Ag2SrSnS4 [I222] was studied in DFT-HSE06, where its calculated lowest direct bandgap equals 1.99 eV, its volumetric mass density equals 4.70 g/cm3 and its E$_{compound}$ − E$_{competing}$ phases equals 1 meV atom⁻¹.
Within DFT-HSE06, B1 Ge1 Li1 O3 [P2$_{1}$] is found to have a calculated lowest direct bandgap of 5.17 eV and a volumetric mass density of 2.79 g/cm3.
Fr$_{2}$SnAs$_{2}$ (francium tin arsenide) [Ibam] was studied in DFT-HSE06, where its calculated lowest direct bandgap equals 1.64 eV.
Within DFT-HSE06, Ba5 I3 Sb1 Sn1 [Cm] is found to have a calculated lowest direct bandgap of 0.40 eV.
Within DFT-r2SCAN, CsCuO [Cmcm] is found to have a calculated lowest direct bandgap of 1.36 eV.
CsAu intermetallic [Pm-3m] was studied in DFT-HSE06, where its calculated lowest direct bandgap equals 1.63 eV.
Cu$_{4}$O$_{3}$ (copper oxide) [I4$_{1}$/amd] was studied in r2SCAN+rVV10, where its calculated lowest direct bandgap equals 0.73 eV. Experimentally, Cu4O3 (tetragonal paramelaconite, I41/amd) has a smallest direct gap of 1.65 eV (film, UV-vis transmittance and reflectance).
Within DFT-r2SCAN, chalcopyrite LiGaTe$_{2}$ is found to have a calculated lowest direct bandgap of 2.19 eV. As measured, it has a band gap of 2.31 eV (chalcopyrite).
Within DFT-HSE06, Li1 O6 Sc1 Si2 [C2/c] is found to have a calculated lowest direct bandgap of 7.20 eV.
Within DFT-HSE06, Au2 P1 Rb1 S4 [I222] is found to have a calculated lowest direct bandgap of 2.45 eV.
CsAu$_{5}$S$_{4}$ (cesium gold sulfide) [P2/m] was studied in HSEsol, where its calculated lowest direct bandgap equals 2.26 eV, its calculated electronic band gap E$_{g}$ with SOC included equals 1.97 eV, its volumetric mass density equals 7.77 g/cm3 and its E$_{compound}$ − E$_{competing}$ phases equals 38 meV atom⁻¹.
Within r2SCAN+rVV10, InTeF7 [P-1] is found to have a calculated lowest direct bandgap of 4.74 eV.
Rb$_{2}$LiFeF$_{6}$ (rubidium lithium iron fluoride) [Fm-3m] was studied in r2SCAN+U, where its calculated lowest direct bandgap equals 3.82 eV.
Within DFT-HSE06, ZnTlP (zinc thallium phosphide) [P2$_{1}$3] is found to have a calculated lowest direct bandgap of 1.59 eV.
As2 Si2 Te1 [Cmc2$_{1}$] was studied in DFT-r2SCAN, where its calculated lowest direct bandgap equals 1.45 eV.
NaHg2InTe4 [I-42m] was studied in DFT-HSE06, where its calculated lowest direct bandgap equals 0.89 eV.
Mo$_{2}$Cl$_{9}$ (molybdenum chloride) [P1] was studied in r2SCAN+U+rVV10, where its calculated lowest direct bandgap equals 0.26 eV.
K2O3(ClO4) [Cmcm] was studied in DFT-r2SCAN, where its calculated lowest direct bandgap equals 2.55 eV.
Within DFT-HSE06, KFeF$_{4}$ (potassium iron fluoride) [P2$_{1}$/c] is found to have a calculated lowest direct bandgap of 4.86 eV.
PbTa$_{2}$O$_{6}$ (lead tantalum oxide) [C2/c] was studied in DFT-PBE, where its calculated lowest direct bandgap equals 3.30 eV.
β-LiGaO$_{2}$ was studied in DFT-HSE06, where its calculated lowest direct bandgap equals 5.09 eV. As measured, it has a band gap of 5.6 eV (powder, optical band gap).
Within DFT-HSE06, Cs$_{2}$La$_{3}$Bi$_{3}$F$_{20}$ (cesium lanthanum bismuth fluoride) [Fmm2] is found to have a calculated lowest direct bandgap of 6.54 eV, a calculated electronic band gap E$_{g}$ with SOC included of 5.39 eV, a volumetric mass density of 6.01 g/cm3 and an E$_{compound}$ − E$_{competing}$ phases of 2 meV atom⁻¹.
TcF$_{4}$ (technetium fluoride) [Cmce] was studied in r2SCAN+rVV10, where its calculated lowest direct bandgap equals 1.75 eV.
Within DFT-HSE06, CsLiF$_{2}$ (cesium lithium fluoride) [C2/c] is found to have a calculated lowest direct bandgap of 8.76 eV.